First-principles data

Fe$_5$Pt$_2$Ni$_3$ (P4/mmm, #123), (001)-plane biaxial strain: -0.5% by PET-OMat-S (machine-learned potential) => cell volume per atom 12.2 Å³/atom
chalcopyrite CuInS$_2$ (I$\bar{4}$2d, #122) by MACE-MPA-0 (machine-learned potential) => cell volume per atom 21.9 Å³/atom; vs experiment: volume 21.04 Å³/atom (diffraction)
In$_2$GaAlS$_6$ (R3, #146) by SevenNet-0 (machine-learned potential) => cell volume per atom 20.4 Å³/atom
LaPt (Cmcm, #63) by GGA-PBE => cell volume per atom 25.4 Å³/atom
cristobalite-like BPO$_4$ by PET-MAD-S 1.6 (machine-learned potential) => cell volume per atom 10.6 Å³/atom; vs experiment: volume 10.38 Å³/atom (diffraction)
MgZn2O3 (P3m1), +0.75% biaxial strain in the (0001) plane by r²SCAN => cell volume per atom 11.9 Å³/atom
NaI (Fm-3m), at 2 GPa by r²SCAN => cell volume per atom 30.5 Å³/atom; vs experiment: NaI (Fm-3m) at ambient pressure: volume 33.90 Å³/atom (diffraction)
SnHf$_3$O$_8$ (P3m1, #156), (0001)-plane biaxial strain: +1.6% by SevenNet-0 (machine-learned potential) => cell volume per atom 30.6 Å³/atom